Compound & Space group & System & Functional & Remark & Result & observed \\
\hline
MgSn2O3 & P21/m & +1.2% uniaxial strain along [010] & PBE+D3(BJ) & - & atomic volume 17 Å³ per atom & - \\
α-chromium sesquioxide & - & +1% equibiaxial strain in (0001), other strain components zero & DFT-PBEsol & - & highest spin moment of any atom 2.469 μ_B; energy relative to the unstrained structure 2.227 meV/atom; mean biaxial stress (tension positive) 4.371 GPa & unstrained Cr2O3 (R-3c): ordered moment 2.76 μB (for Cr, extrapolated to 0 K) \\
trigonal MgO$_{4}$Zn$_{3}$ & No. 156 & +1.6% equibiaxial strain in (0001), other strain components zero & GLLB-SC & - & harmonic mean of the directional hole effective masses 0.956 mₑ & - \\
rhombohedral Co$_{8}$MoNb$_{2}$Ta & No. 160 & - & MACE-MPA-0 (machine-learned potential) & - & formation enthalpy -0.1 eV/atom & - \\
monoclinic chromous fluoride & No. 14 & [100] axis strained by +2.25%, remaining dimensions unchanged & DFT-PBE & - & magnetic moment 1.3 μB/atom & - \\
hexagonal trisilver arsenide & No. 194 & - & PET-OMAD-S (machine-learned potential) & - & formation enthalpy 0.1 eV/atom & - \\
Cs2Pb2Cl3Br3 & Pmmm & - & rSCAN & - & theoretical minimum direct energy gap 1.893 eV & CsPbBr1.5Cl1.5 (alloy, Pnma): band gap 2.72 eV \\
beta-quartz germanium(IV) oxide & - & - & DFT-PBE & without LO-TO splitting & highest-frequency Γ mode without LO–TO splitting 974 cm^-1 & GeO2 (rutile, P42/mnm): highest zone-centre phonon 870 cm⁻¹ (single crystal, nonpolarized backscattering Raman) \\
monoclinic F$_{3}$In$_{4}$N$_{3}$ & No. 5 & - & PET-MAD-S 1.6 (machine-learned potential) & - & formation enthalpy -1.1 eV/atom & - \\
orthorhombic tin(IV) oxide & No. 20 & - & DFT-PBE & - & atomic volume 24 Å³ per atom & SnO2 (P42/mnm): volume 11.91 Å³/atom (diffraction) \\
tetragonal CrF$_{6}$K$_{2}$Mg & No. 139 & P = 2.5 GPa & DFT-PBE & - & magnetic moment 0.4 μB/atom & - \\
trigonal AlGe$_{2}$SbTe$_{5}$ & No. 156 & - & DFT (LDA) & - & DOS within ~0.4 eV of E$_{F}$ 0.213 states/eV per atom & - \\
VRu2IrO8 & Cmm2 & - & DFT (LDA) & - & DOS within ~0.4 eV of E$_{F}$ 0.507 states/eV per atom & - \\
Sb3GaSe4Te2 & - & sheet & WC & doubtful & VBM depth below vacuum 5.1 eV & - \\
rhombohedral potassium metaniobate & No. 160 & +1.6% (0001) biaxial strain & DFT-r2SCAN & - & atomic volume 13 Å³ per atom & unstrained KNbO3 (P4mm): volume 12.98 Å³/atom (diffraction) \\
Nb3TaO8 & Cmmm & on the lattice of Nb3VO8 & DFT (LDA) & - & DOS within ~0.4 eV of E$_{F}$ 0.484 states/eV per atom & - \\